Calculated properties

Task: estimate the HSE result for K5CrCl8 (No. 65).
Answer: largest sphere-integrated Cr moment magnitude 2.79 μ_B

Task: estimate the r²SCAN result for Hf2RhPt (No. 26).
Answer: mean imaginary dielectric constant ε₂ due to interband transitions at wavelengths of 800 to 2500 nm 34

Task: estimate the r²SCAN result for LaPtAgAl5 (No. 44).
Answer: heat of formation -0.6 eV atom⁻¹

Task: estimate the r²SCAN result for Sr6BiO8 (Fm-3m).
Answer: net magnetization 0.027 T and spin polarisation at the Fermi level 49 %

Task: estimate the r²SCAN result for Sr2Ag7In (P-4m2).
Answer: plasma frequency ωp 4.67 eV, root-mean-square Fermi velocity 7.41 ×10⁵ m/s, product of electrical resistivity ρ and carrier mean free path λ 17.6 ×10⁻¹⁶ Ω m², smallest intraband plasma frequency 4.61 eV, largest intraband plasma frequency 4.79 eV and ρλ product along the best axis 17.0 ×10⁻¹⁶ Ω m²

Q: What does r²SCAN give for HfCo (No. 63)?
A: The partial DOS of Hf 5d states at EF per eV and Hf atom is 0.32 and the partial DOS of Co 3d states at EF per eV and Co atom is 0.19.

Q: What does r2SCAN+rVV10 give for KNH2SeO3 (No. 14)?
A: The number of 4p electrons per selenium atom in filled states is 1.5, the Se 4p-band center vs. VBM (occupied states) is -5.05 eV, the number of 2p electrons per oxygen atom in filled states is 4.9 and the O 2p-band center vs. VBM (occupied states) is -1.75 eV.

Task: estimate the r²SCAN result for ScNi5 (No. 191).
Answer: total magnetic moment per atom 0.3 μB per atom

Task: estimate the HSE result for tellurium trioxide (TeO3) (No. 33).
Answer: computed band gap 2.7 eV
Experimentally, TeO3 (R-3c) has an optical gap of 3.1 eV (at an unstated temperature, by diffuse reflectance).

Task: estimate the r²SCAN result for Sb2O5 (C2/c).
Answer: V/N 12 Å^3/atom
Experimentally, it has a volume of 11.37 Å³/atom (diffraction).

Task: estimate the r²SCAN result for ScZr4Rh (C2/m).
Answer: ε″ (interband, 3 eV) 15 and ε″ (interband, 5 eV) 9.1

Q: What does r²SCAN give for Tl2PbRh2O6 (C2/m)?
A: The m*_DOS (electrons) is 0.89 m₀, the Nc at 300 K is 2.1e+19 cm⁻³, the gap to the next-higher conduction band is 0.97 eV, the hole effective mass mh* is 2.0 m₀, the hole density-of-states effective mass is 6.1 m₀ and the effective density of states in the valence band at 300 K is 3.8e+20 cm⁻³.

Q: What does r²SCAN give for Rb2HfMoN4 (No. 82)?
A: The average Rb Bader charge is 0.82 e, the average Hf Bader charge is 2.31 e, the average Mo Bader charge is 2.26 e and the average N Bader charge is -1.55 e.

Task: estimate the r²SCAN result for LaAu2Ge3 (No. 139).
Answer: average La Bader charge 1.62 e, average Au Bader charge -0.87 e and average Ge Bader charge 0.04 e

Q: What does r²SCAN give for SrCaAu4Sn2 (No. 166)?
A: The V/N is 23 Å^3/atom.

Q: What does r²SCAN give for Na3TcN3 (No. 14)?
A: The E(VB) − E(VB−1) is 0.00 eV.